Calculated properties

TiTa2C2 (R-3m), (0001) surface; r2SCAN; workfunction: 5.0 eV
ScAl$_{3}$O$_{6}$ (#146), (0001) face; r2SCAN; surface energy per unit area: 1.7 J/m^2
orthorhombic indium monosulfide; PBEsol; net spin moment: 0.0 μ_B/atom
Sc$_{3}$MoO$_{6}$ (#148); r²SCAN+U (on a learned potential's structures, which DFT didn't relax again where its forces were small, with any size correction from that potential's own relaxations) (remark: here with no correction for the supercell's size); E$_{m}$(V_O) along the lowest-barrier path: 1.27 eV
NaNdGa$_{4}$Se$_{8}$ (#70); HSE06 (remark: 4f levels left out); calculated direct gap E$_{g}$^dir: 2.39 eV
Ca$_{3}$B$_{2}$N$_{4}$ (#221); r²SCAN+rVV10; net spin moment: 0.0 μ_B/atom
Y$_{3}$CuSiS$_{7}$ (#173); r2SCAN; shear modulus: 38 GPa; Young modulus: 97 GPa
beta-FeB$_{4}$O$_{7}$; r²SCAN+U; crystallographic density D$_{x}$: 3.79 g cm⁻³; signed distance to the hull of all other phases (positive above): 7 meV atom⁻¹
zinc-blende gallium(III) arsenide; a fit to the RPA's screening (on r²SCAN's bands); range-separation parameter of the model dielectric function: 1.20 Å⁻¹
KHf$_{6}$N$_{8}$ (#10), compare: mixture; BEEF-vdW; formation energy calculated with the BEEF-vdW functional: -1.436 eV atom⁻¹; formation energy uncertainty from the BEEF-vdW ensemble: 0.228 eV atom⁻¹; spread in the energy relative to the mixture of competing phases: 19 meV atom⁻¹; ensemble fraction with E < E(competing-phase mixture): 2 %
Nb2O4(CO3) (P-1); the study of doping limits (r²SCAN, against HSE06's band edges); CBM energy minus n-type Fermi-level pinning energy: -0.17 eV
Mg$_{17}$Ni$_{18}$RhO$_{36}$ (#12); r²SCAN+U; largest local moment: 1.65 μ_B; spontaneous magnetization: 0.00 T; E(lowest non-FM order) − E(FM): -119 meV per magnetic atom
Pt$_{5}$Cd$_{2}$AlSi$_{7}$ (#44); r2SCAN; net spin moment: 0.0 μ_B/atom
Ca$_{3}$Cu$_{2}$ZnAs$_{3}$ (#189); HSE06; calculated band gap: 0.0 eV
BaCaSi (#129); r²SCAN+rVV10; shear modulus: 18 GPa; Young modulus: 46 GPa
wurtzite indium(III) arsenide; HSE06; calculated band gap: 0.5 eV; vs experiment: InAs (wurtzite, P63mc): band gap 0.48 eV (nanostructure, 10 K, polarized photocurrent spectroscopy)
GeSi2N4 (Fd-3m); r2SCAN; net spin moment: 0.0 μ_B/atom
Ag$_{20}$Bi$_{3}$TcOF$_{31}$ (#8); r2SCAN; heat of formation: -1.5 eV atom⁻¹
SrMoO$_{3}$ (strontium molybdate(IV)) (#12), (021) face; r²SCAN+U; energy of adsorption of NH$_{3}$ at a metal or metalloid ion site: -1.29 eV
Li$_{2}$Ca$_{2}$MgSn$_{2}$Te$_{6}$ (#166); r2SCAN; net spin moment: 0.0 μ_B/atom
Sr5GdMg6O12 (P21/m); HSE06; calculated band gap: 1.1 eV
ordered CuIn$_{0.4}$Al$_{0.6}$O$_{2}$ (#12); HSE06; net spin moment: 0.0 μ_B/atom
YAl$_{2}$ (yttrium dialuminide) (#194); r2SCAN; heat of formation: -0.6 eV atom⁻¹; vs experiment: YAl2 (Fd-3m): formation enthalpy -151 kJ/mol (298 K)
BeGa4P4Se (Pmn21), carriers: holes; HSE06; HSE06 hole effective mass along the lightest direction: 0.17 m_0; HSE06 hole effective mass along the heaviest direction: 23.46 m_0; assured DOS mass m$_{d}$* for holes from HSE06: 0.71 m_0; N$_{v}$*K* for holes (HSE06): 2.5; assured valence-band Fermi surface complexity factor N$_{v}$*K* from HSE06: 2.5; HSE06 minimum direct VB1–VB2 splitting near the VBM: 0.06 eV